Computed values

Formula, Space group, Case, measured, Functional, Remark, Result
SnPbGe3Si3, Pm, +1.6% biaxial strain in the (001) plane, -, PBEsol0, -, theoretical minimum direct band gap 0.771 eV; strain energy 7.505 meV/atom; average of the two in-plane principal stresses (tension taken as positive) 2.851 GPa
ScLa3S4, Pm-3m, -, -, r²SCAN-L, -, formation enthalpy -2.17 eV atom⁻¹
Cd3Mg2S5, R3m, (0001)-plane biaxial strain: +1.5%, -, DFT (PBEsol), -, lowest ω_opt(Γ) (< 0 if imaginary) 31.24 cm-1; average high-frequency dielectric constant 5.355; orientationally averaged refractive index in the long-wavelength limit 2.314; refractive index difference ne − no -0.047
L11 PdPt, -, -, -, HISS, -, density of states N(E) averaged over approximately EF ± 0.2 eV 1.041 states/eV per atom; average Fermi velocity 5.094 10⁵ m/s
Ni3La2Ge, P-6m2, -, -, DFT-LDA, -, density of states N(E) averaged over approximately EF ± 0.2 eV 0.648 states/eV per atom
CrNbN, P4/nmm, +1% uniaxial strain parallel to [001], unstrained CrNbN (P4/nmm): volume 11.36 Å³/atom (diffraction), HSE06 hybrid DFT, -, volume 10.9 Å^3/atom
Ir3NiLa4, Pm, -, -, DFT (PBEsol), -, formation enthalpy -0.42 eV atom⁻¹
In2Pt4YCa, P-6m2, -, -, BLYP, -, density of states N(E) averaged over approximately EF ± 0.2 eV 0.391 states/eV per atom
CV2, P-3m1, +1.2% uniaxial strain along [11-20], "unstrained VC0.5 (alloy, orthorhombic, Pbcn): band gap 0 eV (a metal, no gap)", r2SCAN meta-GGA, -, theoretical band-gap energy 0.00 eV
TiSi4C5, I-4, (001)-plane biaxial strain: +2.4%, -, PET-MAD-S 1.6 (machine-learned potential), -, volume 11.1 Å^3/atom
VMn2O4, C2/m, using the Zn2VO4 cell parameters, -, r2SCAN meta-GGA, -, magnetic moment per atom 1.57 μ_B/atom
ZnNi2V, P4/mmm, -, -, PET-OMat-S (machine-learned potential), without LO-TO splitting, highest optical phonon frequency at Γ 289 cm-1
Sb2S2Te, R-3m, (0001)-plane biaxial strain: -1.5%, -, r²SCAN+D3(BJ), -, strain perpendicular to the (0001) plane 1.556 %
Si4C3Ge, I-42m, +0.5% uniaxial strain parallel to [110], -, DFT (PBEsol), -, lowest ω_opt(Γ) (< 0 if imaginary) 207.5 cm-1
Li2CaThTe4, P2/m, -, -, r2SCAN meta-GGA, -, mh* (harmonic average over directions) 0.754 m₀
AuNi2MgN, P4/mmm, -, -, r2SCAN meta-GGA, -, volume 12.0 Å^3/atom